With PBE+D3(BJ), we obtain for a sheet of ReSSe (space group P-3m1) (4 layers) a work function of 4.21 eV.
With PBE, we obtain for a trigonal Cd2EuAs2(0001) slab (space group P-3m1) (7.3 Å thick) a largest local magnetic moment (spin contribution) of 6.608 Bohr magnetons.
Calculations on α-SnSe (space group Pnma) with rVV10 yield a volume per atom of 28.8 Å³ per atom. When SnSe (Fm-3m) is measured, the volume is 27.27 Å³/atom (diffraction).
Calculations on the (111) surface of L12 PtNi3 (space group Pm-3m) (10.6 Å film) with r2SCAN yield a work function of 4.89 eV.
With PBE+D3(BJ), we obtain for a 2D form of hexagonal VPBr (space group P6_3mc) (4-layer) a magnetic moment per atom of 0.14 μ_B/atom.
With PBE+D3(BJ), we obtain for NbWS3Se (space group Pmm2) a ΔEf of -0.98 eV per atom.
With PET-OMat-S+D3(BJ) (machine-learned potential), we obtain for a neutral vacant molybdenum site (VMo) in hexagonal MoWSe4 (space group P-6m2) (in-plane strain: -1.2% biaxial, plane: (0001), cell size: 24 atoms, μi = μi(pure element)) a formation energy of 4.81 eV.
With LDA, we obtain for a trigonal Si3GeSn2(11-20) slab (space group P3m1) (film thickness: 6.3 Å, termination: H) an E_vac − E_CBM of 3.34 eV.
Calculations on θ-Al2O3 with rigid-ion Morse (force field) yield a volume per atom of 8.9 Å³ per atom. Experiment gives it a volume of 9.37 Å³/atom (diffraction).
Calculations on monoclinic Ga3Al5N8 (space group Cm) with PBE yield an average distance from Ga to its 4 nearest neighbors of 1.968 Å and an average distance from Al to its 4 nearest neighbors of 1.907 Å.
With PBE, we obtain for a cubic AlNi(0 0 1) slab (space group P2_13) (6.9 Å thick) an average nearest-neighbor distance of 2.401 Å, a slab thickness d between the centres of the outermost atoms of 5.362 Å and a separation of the closest pair of atoms of 2.371 Å.
With PBE, we obtain for a 2D form of rhombohedral Ga2SeS (space group R3m) (1 layer thick) an average electron effective mass of 0.20 m_e.
Calculations on orthorhombic Al2Ga2As3P (space group Fmm2) with PBEsol yield an average distance from As to its 4 nearest neighbors of 2.451 Å.
With r²SCAN+D3(BJ), we obtain for a 2D form of monoclinic PtZrS2Se2 (space group Pm) (1 layer thick) a cleavage energy Ecl of 0.38 J/m².
Calculations on a neutral vacant manganese site (VMn) in spinel Rh2MnO4 (28-atom simulation cell) with PBEsol (remark: doubtful: the moment doesn't fit the electron count, so bands are partly filled on this k-mesh) yield a M_tot per cell of 5.332 Bohr magnetons and a largest local magnetic moment (spin contribution) of 4.155 Bohr magnetons.
Calculations on orthorhombic Al3AsP2 (space group Cmc2_1) with PET-OMat-S (machine-learned potential) yield a modulus of rigidity (Hill average) of 44.26 GPa, an isotropic Young's modulus in the Voigt–Reuss–Hill (VRH) scheme of 111.5 GPa, a max. Γ phonon freq. (computed cell) of 427.0 cm⁻¹ and an AlP–AlAs mixing energy (P63mc endmembers as reference) of 1.026 meV atom⁻¹.